Calculations on rhombohedral Hg$_{5}$SSe$_{2}$Te$_{2}$ [R3m] with revPBE yield a volume of 32 Å³ per atom.
Calculations on trigonal Sn$_{3}$S$_{2}$Se$_{4}$ [P3m1] (uniaxial [1-100] strain of +1.5%) with HSE06@PBE yield a theoretical smallest valence-to-conduction band gap at the same k-point of 1.650 eV.
Calculations on tetragonal Sr$_{2}$AlBiO$_{6}$ [P4/mmm] (at the lattice parameters of Sr$_{2}$ScBiO$_{6}$) with vdW-DF2 yield a theoretical E$_{gap}$ of 0.0 eV.
With PBE+SOC, we obtain for tetragonal RbKCl$_{2}$ [P4/mmm] (uniaxial [001] strain of -1.6%) a volume of 29 Å³ per atom.
Calculations on zinc-blende CdTe [F-43m] (-1.2% biaxial strain in the (001) plane) with bond-order (force field) yield an E$_{strained}$ − E$_{unstrained}$ of 1.495 meV atom⁻¹ and an average in-plane stress (tensile positive) of -0.590 GPa.
Calculations on trigonal AlBN$_{2}$ [P3m1] (16 GPa) with DFT (PBE) yield an electron effective mass of 0.49 m₀.
Calculations on rhombohedral LiNaClBr [R3m] ((0001)-plane biaxial strain: +3%) with DFT (PBE) yield a minimum optical phonon frequency ω$_{min}$ at the Γ point (imaginary modes negative) of 61.33 cm^-1 and an average high-frequency dielectric constant of 2.849.
With DFT-LDA, we obtain for CuAu-ordered InGaSb$_{2}$ [P-4m2] a bulk modulus B$_{0}$ of 50 GPa.
In the lab, AgNO3 (Pbca) shows a volume of 12.97 Å³/atom (diffraction). Calculations on rhombohedral AgNO$_{3}$ [R-3c] with DFT (PBE) yield a volume of 14 Å³ per atom.
With SevenNet-l3i5 (machine-learned potential), we obtain for trigonal AuInSeTe [P3m1] a bulk modulus B$_{0}$ of 44 GPa.
Calculations on orthorhombic AuO$_{2}$Cl [Cmcm] (1.5 GPa) with DFT (PBE) yield a volume of 17 Å³ per atom.
Calculations on monoclinic Zn$_{2}$Cr$_{2}$Ta$_{2}$O$_{9}$ [C2] with PBE+U yield a net magnetic moment μ of 0.5 μ_B/atom.
Calculations on TaScS2 [P-6m2] with TPSS (remark: doubtful: the gap is so narrow that the bands may be crossed or inverted) yield a theoretical smallest valence-to-conduction band gap at the same k-point of 0.187 eV.
Calculations on orthorhombic Al$_{4}$PSb$_{3}$ [Pmm2] ((001)-plane biaxial strain: +2%) with GW (G₀W₀@PBE) yield a theoretical smallest valence-to-conduction band gap at the same k-point of 1.225 eV.
Calculations on smithsonite (ZnCO3) [R-3c] (-3% biaxial strain in the (10-10) plane) with mBJ yield a direction-averaged hole mass m$_{h}$ (harmonic mean) of 1.843 m₀.
Calculations on monoclinic Pt$_{2}$SSe$_{3}$ [P2/m] (uniaxial [010] strain of -4.5%) with PBE+D3(BJ) yield an E$_{strained}$ − E$_{unstrained}$ of 16.69 meV atom⁻¹ and a longitudinal stress in uniaxial tension (+) or compression (−) of -5.953 GPa.
With SevenNet-0 (machine-learned potential), we obtain for monoclinic InAl$_{3}$O$_{6}$ [Cm] a minimum optical phonon frequency ω$_{min}$ at the Γ point (imaginary modes negative) of 116.1 cm^-1.
Calculations on W2Si3C5 [I-4m2] (-2% biaxial strain in the (001) plane) with r2SCAN meta-GGA yield a cell length a of 3.084 Å, a lattice constant c of 23.48 Å, a density ρ of 7.614 g cm⁻³, a ⟨d$_{NN}$⟩ of 1.911 Å, a distance from tungsten to the closest atom in its first coordination shell of 1.980 Å and a longest W–neighbour distance in the first coordination sphere of 2.067 Å.
Calculations on bct Sn [I4/mmm] (uniaxial [100] strain of -1.2%) with MACE-MPA-0 (machine-learned potential) yield an E$_{strained}$ − E$_{unstrained}$ of -0.367 meV atom⁻¹ and a longitudinal stress in uniaxial tension (+) or compression (−) of 0.326 GPa.
Calculations on tetragonal Sr$_{2}$AlTaO$_{6}$ [P4/mmm] ((110)-plane biaxial strain: +1.5%, cell clamped out of plane) with DFT (PBEsol) (remark: doubtful) yield an electron effective mass of 0.41 m₀.
Experimentally, GeS0.25Se0.75 (alloy, Pnma) has a band gap of 1.27 eV (nanostructure, diffuse reflectance). With HSE06@PBE, we obtain for monoclinic Ge$_{4}$SSe$_{3}$ [Pm] (uniaxial [010] strain of -0.75%) (remark: doubtful: the step to a band edge, which was taken from another method's bands, may not hold here) a theoretical E$_{gap}$ of 1.3 eV.
Calculations on orthorhombic GeBi$_{2}$Se$_{2}$Te$_{2}$ [Imm2] with DFT (PBEsol) yield a volume of 31 Å³ per atom.
With DFT (PBEsol), we obtain for hexagonal La$_{2}$AgCuSi$_{2}$ [P-6m2] (uniaxial [0001] strain of -0.8%) a cell length a of 4.252 Å, a lattice constant c of 8.334 Å, a density ρ of 6.430 g cm⁻³, a ⟨d$_{NN}$⟩ of 2.696 Å, a distance from silicon to the closest atom in its first coordination shell of 2.455 Å and a longest Si–neighbour distance in the first coordination sphere of 2.455 Å.
Calculations on tetragonal Hf$_{2}$SnSiO$_{8}$ [I-4m2] ((001)-plane biaxial strain: +2%) with DFT-LDA yield a volume of 12 Å³ per atom.